Calculated properties

Crystal; Space group; System; lab value; Functional; Remark; Result
Ti2NiPtAl10; I4/mmm; -; -; DFT (LDA); -; density of states within about 0.4 eV of the Fermi level 0.508 states/eV per atom
(110) cubic TaMn2Si surface; Fm-3m; slab thickness = 8.2 Å; -; optB86b-vdW; -; net moment 0.44 μB per atom
Fe2SiGe7As3P5; P1; -; -; r2SCAN+rVV10; -; median energy of the optical transitions 3.580 eV
tetragonal Ag2HgI4; P-42m; Al_{Hg} defect, sublattice concentration 1/4; Ag2HgI4 (I-4): band gap = 2.45 eV (nanostructure, diffuse reflectance); DFT-HSE06; -; "theoretical widest gap near the Fermi level 1.949 eV; theoretical gap between filled and empty levels 0.000 eV"
monoclinic Mn4FeNi5; P2/m; -; -; MACE-MPA-0 (machine-learned potential); -; volume 11.1 Å³ per atom
tetragonal Pd15AuIn4; P4/mmm; V_{Pd}⁰ defect (site 5 of 6), 40-site supercell; -; r2SCAN-L; -; density of states within about 0.4 eV of the Fermi level 0.779 states/eV per atom
tetragonal Pd5AgP; P4/mmm; Hg_{Ag} defect, sublattice concentration 1/4; -; DFT-HSE06; -; density of states within about 0.4 eV of the Fermi level 0.322 states/eV per atom
trigonal La2S2Po; P-3m1; -; -; DFT-HSE06; -; "theoretical widest gap near the Fermi level 2.366 eV; theoretical gap between filled and empty levels 2.366 eV"
Ta4Nb5; P-3m1; (10-10) surface, 16.1 Å film; -; HISS; -; work function 3.82 eV
tetragonal V3NbCo2; P4/mmm; -; -; DFT-PBEsol; -; net moment 0.43 μB per atom
orthorhombic Hf2TiNbSi8; C222; Nb_{Hf}⁰ defect, 36-site supercell; -; DFT-r2SCAN; -; density of states within about 0.4 eV of the Fermi level 0.242 states/eV per atom
monoclinic NiPdPt6Ge4; Pm; -; -; optB88-vdW; -; volume 15.9 Å³ per atom
tetragonal Pd2AgGa; P4/mmm; -; -; DFT-PBEsol; without LO-TO splitting; top optical phonon 222 cm⁻¹
α-MoB2; -; N_{B} defect, 2.78% N doping; -; DFT-HSE06; -; density of states within about 0.4 eV of the Fermi level 0.305 states/eV per atom
hexagonal Sc10Ge3As3; P-62m; Ge_{As}⁰ defect, 32-site supercell; -; DFT-PBEsol; -; density of states within about 0.4 eV of the Fermi level 0.737 states/eV per atom
Ti3MoGa2; P4/mmm; (110) surface, 9.0 Å film; -; r2SCAN+SOC; -; work function 4.55 eV
9R-BaRuO3; -; Ca_{Ba} defect (site 2 of 2), sublattice concentration 1/6; -; r2SCAN+SOC; -; density of states within about 0.4 eV of the Fermi level 0.573 states/eV per atom
(010) orthorhombic YRh2Bi2 surface; Pmmn; slab thickness = 7.1 Å; -; TM; -; work function 3.83 eV
VSn; I4/mmm; (001) surface, 7.4 Å film; -; BLYP; doubtful; density of states within about 0.2 eV of the Fermi level 0.844 states/eV per atom
(110) triclinic LiCdBO3 surface; P-1; slab thickness = 8.8 Å; -; HSEsol; -; electron affinity 2.42 eV
CV2; P-3m1; Bi substituting for V, 8.33% Bi; -; DFT-r2SCAN; -; "lattice constant a 2.894 Å; lattice constant c 4.879 Å; mean distance from the doped site to its 3 nearest neighbours 2.705 Å; change in volume per atom 9.647 %"
(001) orthorhombic Pt6Cu5As surface; Immm; slab thickness = 5.9 Å; -; DFT-PBEsol; doubtful; density of states within about 0.2 eV of the Fermi level 0.578 states/eV per atom
MgNi2Al; Fm-3m; -; -; EAM (force field); -; volume 15.5 Å³ per atom
rhombohedral Hf2PtNiSi2; R3m; -; -; MACE-MPA-0 (machine-learned potential); -; "shear modulus (Hill average) 65.29 GPa; Young's modulus (Hill average) 173.5 GPa; elastic constant C11 253.9 GPa; elastic constant C12 124.6 GPa; elastic constant C13 123.2 GPa; elastic constant C33 272.1 GPa"
orthorhombic Mg2SiO4; Cmc21; Ca_{Mg} defect (4-fold site), sublattice concentration 1/12; -; vdW-DF3-opt1; doubtful: it includes the strain energy of another functional's geometry; substitution energy -0.48 eV
Ti2CF2 MXene; -; nanosheet, 1-layer slab; -; PBEsol+DMFT; -; "largest lasting moment of a d shell in the paramagnet 0.120 μB; largest instantaneous moment of a d shell 1.474 μB; mass enhancement of the quasiparticles 1.201"
SrGa2Te4; Cccm; La substituting for Sr, 25% La; -; DFT-r2SCAN; -; "lattice constant a 6.787 Å; lattice constant b 11.69 Å; lattice constant c 11.75 Å; mean distance from the doped site to its 8 nearest neighbours 3.407 Å; change in volume per atom -1.404 %"
monoclinic Cs3Bi3S3Te2Se; Cm; -; -; r2SCAN+rVV10; doubtful; hole mass (harmonic mean over directions) 0.941 m_e
tetragonal Sr3GeO5; I4/mcm; Ga_{Ge} defect, sublattice concentration 1/4; -; DFT-PBEsol; -; "net spin moment of the cell 1 μB; largest spin moment on one atom 0.220 μB"
hexagonal TiPdGe; P63mc; -; -; DFT (LDA); doubtful: it includes the strain energy of another functional's geometry; energy of formation -0.69 eV per atom
hexagonal ZrPtGa; P63/mmc; -; -; HISS; -; density of states within about 0.4 eV of the Fermi level 0.474 states/eV per atom
orthorhombic YbMgGe; Pnma; V_{Ge}⁰ defect, 24-atom cell, μ_i = μ_i(pure element); -; DFT-PBEsol; -; defect formation energy 2.69 eV